At the PBEsol level, VO2 (Fm-3m) shows an average volume per atom of 8.6 Å³ per atom. When VO2 (P21/c) is measured, the volume is 9.84 Å³/atom (diffraction).

At the PBEsol level, In4Al3N2As5 (R3m) shows an average volume per atom of 21.9 Å³ per atom.

At the r²SCAN level, Ti2PdSb3 (P-4m2) shows a C33 of 162.8 GPa, a C44 of 24.24 GPa, a ν (Hill average) of 0.350, a polycrystalline P-wave velocity of 4.497 km s⁻¹, a v_t (polycrystal) of 2.161 km s⁻¹ and a Debye temperature Θ_D from the average sound velocity of 265.0 K.

According to PBEsol, Ti2Mg3Al3 (Pmmm) has a ΔE_f of -0.16 eV atom⁻¹.

At the rev-vdW-DF2 level, SnMo2S3Se3 (P3m1) shows a ΔE_f of -0.53 eV atom⁻¹.

According to r²SCAN, AgCu3Se2 (C2/m) has an average volume per atom of 17.5 Å³ per atom.

According to r²SCAN, MgTiCdGa (Pmmm) has a density of states N(E) averaged over approximately E_F ± 0.2 eV of 0.448 states/eV per atom, an average electron speed at the Fermi level of 4.479 10⁵ m/s, a modulus of rigidity (Hill average) of 53.26 GPa, a modulus of elasticity (Hill average) of 132.7 GPa, a ν (Hill average) of 0.245 and a polycrystalline P-wave velocity of 5.152 km s⁻¹.

At the MACE-MPA-0 (machine-learned potential) level, Hf2Ta2C3 (C2/m) shows a min. optical phonon freq. at Γ (imag. as negative) of 116.2 cm⁻¹.

At the LDA level, YGaN2 (R-3m) (remark: without LO-TO splitting) shows a maximum zone-center phonon frequency (no LO-TO splitting) of 599 cm⁻¹.

At the LDA level, Co2CuPtNi2Si6 (Pm) shows a density of states N(E) averaged over approximately E_F ± 0.4 eV of 0.459 states/eV per atom.

According to HSE06, Cd3PtAu2 (P4/mmm) has a calculated energy band gap of 0.00 eV.

According to r²SCAN, Nb15V (Cmmm) (+4.5% shear strain between [001] and [100]) (remark: doubtful) has an E_strain of 2.068 meV per atom.

At the r²SCAN level, PbHg2SSe2 (Cmc21) shows a calculated lowest direct band-gap energy E_dir of 1.594 eV.

At the PBEsol level, In2O3 (Cmc21) (+3% biaxial strain in the (001) plane, other dimensions held) shows an E_strain of 13.47 meV per atom and a mean in-plane stress σ_∥ (positive = tensile) of 3.642 GPa.

According to vdW-DF-C09, PdPtGe2S6 (Cm) has a calculated lowest direct band-gap energy E_dir of 1.200 eV.

According to LDA, SnZnSi2O6 (R3) has a calculated energy band gap of 2.52 eV.

According to r2SCAN+rVV10, Mg4Co8Al3Si (Pm-3m) (on the lattice of Mg4Rh8Al3Si) (remark: doubtful) has a density of states N(E) averaged over approximately E_F ± 0.4 eV of 0.588 states/eV per atom.

According to MACE-MPA-0 (machine-learned potential), ordered Sr0.5Ca0.5Bi3 (Cmmm) (Cmmm order) has a v_t (polycrystal) of 1.057 km s⁻¹ and a Debye temperature Θ_D from the average sound velocity of 111.9 K.

At the r²SCAN level, Y2Ru3Li (R-3m) shows a mass per unit volume of 7.648 g/cm3, a mean distance to the closest neighbouring atom of 2.783 Å, an a of 5.253 Å, a lattice parameter c of 13.30 Å and a Li-site bond length averaged over the 6 nearest neighbours of 2.685 Å.

At the WC level, alpha-AgGaO2 (+2.25% biaxial strain in the (0001) plane) shows a m_e* of 0.31 mₑ.

At the PBEsol+DMFT level, YTi2Ge4 (Immm) (on the lattice of YSc2Ge4) shows a largest local d moment surviving at long times in the paramagnet of 0.193 μ_B, a maximum equal-time d-shell moment of 1.671 μ_B and a quasiparticle mass enhancement of 1.168.

At the HSE06 level, TlAlW2O8 (P-3m1) shows a ΔE_f of -2.21 eV atom⁻¹.

According to EAM (force field), Co2Cu5Al (R-3m) (remark: without LO-TO splitting) has a maximum zone-center phonon frequency (no LO-TO splitting) of 288 cm⁻¹.

At the HSEsol level, Sc2C (P-3m1) (-2.25% biaxial strain in the (0001) plane) shows an average volume per atom of 16.9 Å³ per atom.

According to HSE06, Pb3GeS3Se (R3m) (on the lattice of Pb3SnS3Se) has a calculated energy band gap of 1.04 eV.

According to TASK, Ta3Cu5 (P4/mmm) (+0.8% biaxial strain in the (001) plane) has a density of states N(E) averaged over approximately E_F ± 0.2 eV of 0.796 states/eV per atom.

According to PET-OMat-S (machine-learned potential), Hf4MnCu (P4/mmm) (-0.5% uniaxial strain along [100]) has an E_strain of 0.242 meV per atom and a σ_uniaxial (tensile > 0) of -0.817 GPa.

According to rev-vdW-DF2, PAt3 (R-3) has an average volume per atom of 37.6 Å³ per atom.

According to PBEsol, Ti3Te4 (R-3) (+1% biaxial strain in the (0001) plane) has an E_strain of 0.390 meV per atom and a mean in-plane stress σ_∥ (positive = tensile) of 0.255 GPa.

At the GFN1-xTB (tight binding) level, SnGe4C7 (P3m1) shows a density of states N(E) averaged over approximately E_F ± 0.4 eV of 0.161 states/eV per atom.

According to PET-OMat-S (machine-learned potential), Ba2ZnSbBi (Cmc21) has a bulk modulus B_0 of 29 GPa.

At the HSE06 level, CaMg5As4 (P-3m1) (+1% biaxial strain in the (0001) plane) shows an a of 4.347 Å, a lattice parameter c of 13.75 Å, a mass per unit volume of 3.404 g/cm3, a mean distance to the closest neighbouring atom of 2.714 Å, a shortest Ca nearest-neighbour distance of 3.082 Å and a maximum first-shell bond length around calcium of 3.082 Å.